Simulation summary

VNbC (#129) / r2SCAN / ρ_calc: 7.070 g/cm^3 / average nearest-neighbor distance: 2.057 Å / a: 3.166 Å / c lattice constant: 7.304 Å / mean first-shell distance ⟨R⟩ for the V site: 1.995 Å
InMgRbP2 (#115) / PBEsol / ρ_calc: 3.155 g/cm^3 / average nearest-neighbor distance: 2.760 Å / a: 4.363 Å / c lattice constant: 7.924 Å / average distance from the Mg site to its 4 nearest neighbors: 2.617 Å
half-Heusler yttrium palladium bismuthide (#216) / PBEsol / ρ_calc: 9.243 g/cm^3 / average nearest-neighbor distance: 2.868 Å / a: 6.623 Å / average distance from the Pd site to its 8 nearest neighbors: 2.868 Å [experiment: a = 6.64 Å]
GaBN2 (#115) / r2SCAN / ρ_calc: 5.348 g/cm^3 / average nearest-neighbor distance: 1.708 Å / a: 2.824 Å / c lattice constant: 4.227 Å / average distance from the N site to its 4 nearest neighbors: 1.772 Å